DFT results

tetragonal Mg5Ti3 [I4/mmm, no. 139] / r2SCAN meta-GGA / heat of formation: 0.2 eV/atom
pyrite-type SiN2 / GGA-PBEsol / B0: 339 GPa; vs measured: bulk modulus = 354 GPa
trigonal ordered In0.75Ga0.25N [P3m1, no. 156] / PET-OMat-S (machine-learned potential) / directionally averaged lattice thermal conductivity κL at 300 K: 48.49 W/m·K / lattice contribution to the thermal conductivity normal to the c axis at 300 K: 52.23 W/m·K / c-axis lattice thermal conductivity at 300 K: 41.01 W/m·K / lattice thermal conductivity (κxx + κyy + κzz)/3 at 300 K with one isotope per element: 49.28 W/m·K
rhombohedral PtPbF6 [R-3, no. 148] / HSE12s (remark: doubtful: it relaxed to a cell whose proportions differ from the given one's by over 8%) / calculated electronic band gap: 4.8 eV
cubic ReSSe [F-43m, no. 216] / WC / heat of formation: -0.5 eV/atom
orthorhombic Ba4BiTaO8 [Cmmm, no. 65] / GGA-PBEsol (remark: doubtful) / directional harmonic mean hole mass ⟨1/mh*⟩⁻¹: 0.649 m_0
rhombohedral CaNi2Ga [R-3m, no. 166] / M06-SX / electronic DOS in a window of about ±0.2 eV centered on the Fermi energy: 0.360 states/eV per atom / average band velocity magnitude at EF: 7.302 10⁵ m/s
ScSbCr2O6 [R3] / HISS (remark: not the ground state) / largest on-site spin moment: 2.603 μB
monoclinic MgCd2ZnSO3 [Pm, no. 6], [010] axis strained uniaxially by +1.6% / r2SCAN+rVV10 / ΔE vs. the undeformed cell: 0.993 meV per atom / stress along the uniaxial loading direction (positive for tension): 1.275 GPa
monoclinic Rb2Cd2SSe2 [C2/m, no. 12] / mBEEF / electron effective mass m*: 0.27 m_0
triclinic Te2O2I7F [P1, no. 1] / rVV10 (remark: doubtful) / electron effective mass m*: 0.66 m_0
InGaAs2 [Pmm2] / HSE06 hybrid DFT (remark: doubtful: it includes the strain energy of another functional's geometry) / heat of formation: 0.1 eV/atom
tetragonal Ca2La4In2SO [I4/mmm, no. 139] / MACE-MPA-0 (machine-learned potential) / elastic-constant Debye temperature TD: 242.6 K
Ga8P3As4Sb [Pm] / HSE06 hybrid DFT / average nearest-neighbor distance around Ga (CN = 4): 2.452 angstrom
tetragonal AgCuHgGeSe4 [I-4, no. 82], (100) biaxial strain, ε∥ = +1%, ε⊥ = 0 / DFT-LDA / ΔE vs. the undeformed cell: 2.029 meV per atom / average in-plane stress (tensile positive): 1.312 GPa
3R-AgAlO2, +2.4% (10-10) biaxial strain / B1WC / calculated minimum direct band gap: 4.127 eV / ΔE vs. the undeformed cell: 15.95 meV per atom / average in-plane stress (tensile positive): 9.724 GPa
hexagonal ZrAuZn4 [P6/mmm, no. 191] / DFT-LDA / electronic DOS in a window of about ±0.2 eV centered on the Fermi energy: 0.407 states/eV per atom
half-Heusler NbIrGe / AK13 / birefringence n∥ − n⊥ relative to the optic axis: 0.000
tetragonal La2RhZnC [P4/mmm, no. 123] / r2SCAN meta-GGA / ρ0λ along c: 10.66 10⁻¹⁶ Ω m²
cubic HfAuCoZn [F-43m, no. 216] / PET-OMat-S (machine-learned potential) (remark: not the ground state) / isotropic aggregate VP: 3.613 km/s / transverse wave speed cT in a polycrystalline solid: 1.266 km/s / elastic-constant Debye temperature TD: 169.9 K
tetragonal HfSiO4 [P4/nbm, no. 125] / r2SCAN+D3(BJ)-ATM / static dielectric constant ε0: 15; vs measured: HfSiO4 (amorphous): static permittivity = 15
HfMo2SiC4 [P3m1] / r2SCAN meta-GGA / atomic volume: 13 Å^3/atom
CsLiSO4 [F-43m], on the lattice of CsLiSeO4 / r2SCAN meta-GGA / lowest ω_opt(Γ) (< 0 if imaginary): 62.24 cm-1 / one-third of the trace of the high-frequency dielectric tensor: 2.143 / polarization-averaged long-wavelength refractive index: 1.464 / birefringence n∥ − n⊥ relative to the optic axis: 0.000
monoclinic Sr2Ca4TeS5 [C2, no. 5] / PET-MAD-S 1.6 (machine-learned potential) / heat of formation: -2.4 eV/atom